First-principles data

alpha-CsPbCl3 by HSE06@PBE => calculated electronic band gap 2.5 eV
MgCu2O3 (space group Pmmn), (100) surface, 8.1 Å film by revPBE+D3(BJ) => calculated electronic band gap 0.2 eV; vs expt.: bulk MgCu2O3 (Pmmn): band gap = 1.0 eV
BaSr3Zr2O8 (space group Amm2, No. 38) by HSE06@PBE => calculated electronic band gap 5.1 eV
Hg2ZnTe3 (space group Imm2, No. 44) by r2SCAN meta-GGA (remark: doubtful: the gap is so narrow that the bands may be crossed or inverted) => calculated electronic band gap 0.1 eV
Bi2Te3 (space group R-3m, No. 166), nanosheet, 1 layer by HSE06 hybrid DFT => calculated electronic band gap 1.5 eV; vs expt.: Bi2Te3 (rhombohedral tetradymite, R-3m): band gap = 0.14 eV (film, 10 layers, 300 K, ARPES)
Hf2ZrC2N (space group P2/m, No. 10) by DFT (PBEsol) => calculated electronic band gap 0.0 eV
ZnWO4 (space group P2/c) by HSE06@PBE => calculated electronic band gap 4.7 eV
Mg2PCl (space group P3m1, No. 156) by HSE06@PBE => calculated electronic band gap 2.6 eV
α-cristobalite SiO2 by DFT (PBEsol) => calculated electronic band gap 5.5 eV; vs expt.: SiO2 (amorphous, fused silica): band gap = 9.0 eV (298 K)
CaAlSi, (11-20) surface slab, about 10 Å thick (on the ordered crystal's own axes), with Mg for the outermost Ca by r2SCAN meta-GGA => calculated electronic band gap 0.0 eV
In3Al2AsSb4 (space group Cm, No. 8) by revTPSS => calculated electronic band gap 0.2 eV
BiSbSe2Te (space group P2/m) by HSE06@PBE => calculated electronic band gap 0.7 eV; vs expt.: BiSbSe2Te (phase not stated): band gap = 0.3 eV (single crystal, approximate, bulk gap of topological insulator)
(001)-oriented TaNO surface (space group C2/m, No. 12), 19.2 Å film by PBE0@PBE => calculated electronic band gap 3.6 eV; vs expt.: bulk TaNO (C2/m): optical gap = 2.15 eV (roughly, at an unstated temperature)
zinc-blende SiGe (space group F-43m), (110) surface, 9.8 Å film, hydrogen-capped by PBE0@PBE => calculated electronic band gap 2.3 eV; vs expt.: Si0.5Ge0.5 (alloy, amorphous): optical gap = 1.45 eV (film, hydrogenated a-Si,Ge:H, about 50 at.% Ge, glow discharge, Tauc plot)
GaSb, (110) surface slab, about 11 Å thick, with As for the outermost Sb by HSE06@PBE => calculated electronic band gap 0.8 eV
(0001)-oriented β-Ge3N4 surface, 6.2 Å film by HSE06@PBE => calculated electronic band gap 2.1 eV
Au6SbAsS6 (space group R3) by HSE06@PBE => calculated electronic band gap 1.7 eV
scotlandite (PbSO3), (010) surface, 5.3 Å film by DFT (PBE) => calculated electronic band gap 3.4 eV
(11-20)-oriented ordered Cd0.5Hg0.5Te surface (space group R3m, No. 160), 9.4 Å film by HSE06 hybrid DFT => calculated electronic band gap 1.5 eV
Bi3SbSe3Te3 (space group Cm, No. 8) by HSEsol => calculated electronic band gap 0.5 eV
MoAlB MAB phase (space group Cmcm, No. 63) by r2SCAN meta-GGA => calculated electronic band gap 0.0 eV; vs expt.: band gap = 0 eV (a metal, no gap)
AlIn5P2As3Sb (space group P1, No. 1) by DFT (PBE) => calculated electronic band gap 0.0 eV
BaMg2Sb2 (space group P4/nmm, No. 129) by PW91 => calculated electronic band gap 0.0 eV
(0001)-oriented hcp Ag surface (space group P63/mmc, No. 194), 12.0 Å film by DFT-LDA => calculated electronic band gap 0.0 eV; vs expt.: bulk Ag (Fm-3m): band gap = 0 eV (a metal, no gap)